DFT results

Q: What does r²SCAN give for AgBiS2 [P3m1]?
A: The calculated energy band gap is 0.95 eV.
Experiment gives AgBiS2 (alloy, Fm-3m) a band gap of 0.98 eV (295 K, UV-Vis-NIR absorption).

Task: estimate the r2SCAN+rVV10 result for KNaHfGeO5 [P2_1].
Answer: calculated energy band gap 4.15 eV

Task: estimate the r2SCAN+rVV10 result for BaGe3 [P6_3/mmc].
Answer: calculated energy band gap 0.00 eV
Measurements on BaGe3 (P63/mmc) find a band gap of 0 eV (P63/mmc, a metal, no gap).

Q: What does HSE06 give for Cu2GaAlO4 [R-3m]?
A: The calculated energy band gap is 2.88 eV.
Experiment gives CuAl0.5Ga0.5O2 (alloy, R-3m) a band gap of 2.84 eV (optical absorption).